Au4Zn5 in I4/mmm / r2SCAN meta-GGA / calculated electronic band gap: 0.00 eV
Co3P in I-4 / HSE06 hybrid DFT / calculated electronic band gap: 0.00 eV
C16H10ZnN4O2 in P-1, at 2 GPa / vdW-DF3-opt2 / calculated electronic band gap: 2.28 eV
NbW2MoS8 in P3m1 / HSE12 / calculated electronic band gap: 0.00 eV
C2H10N2O5 in P21212, at 4 GPa / LAK / calculated electronic band gap: 3.71 eV
C8H6Se2 in P21/c, using the C8H6S2 cell parameters / HSE06+D3 / calculated electronic band gap: 3.16 eV
zinc-blende BeSe in F-43m / DD-PBE0 / calculated electronic band gap: 3.62 eV; vs observed: band gap 4.2 eV
Y3CuSnSe7 in P63, on the lattice of La3CuSnSe7 / DFT (PBEsol) / calculated electronic band gap: 1.29 eV
NaNbO2 in P-6m2 / HISS+SOC / calculated electronic band gap: 2.51 eV
SrMnO3 in R-3c / LAK (remark: not the ground state) / calculated electronic band gap: 0.00 eV; vs observed: SrMnO3 (4H hexagonal perovskite, P63/mmc): band gap 2.5 eV (film, UV-Vis transmission)
MgCd5SeTe5 in P3m1 / HSE06 hybrid DFT / calculated electronic band gap: 1.58 eV
SrCaMg4Al4N8 in P1, (001) in-plane biaxial strain of +2.25% / HSE06 hybrid DFT / calculated electronic band gap: 3.38 eV
K2GaBSe4 in Ama2 / HSE06 hybrid DFT / calculated electronic band gap: 1.68 eV
BeZnSi2As4 in C2 / mBEEF / calculated electronic band gap: 1.53 eV
Sb3Te4 in R-3m, P = 4.5 GPa / mBEEF / calculated electronic band gap: 0.00 eV
α-Li3N, (0001) in-plane biaxial strain of -2% / HSE06 hybrid DFT / calculated electronic band gap: 2.06 eV; vs observed: unstrained Li3N (P6/mmm): band gap 2.2 eV (300 K)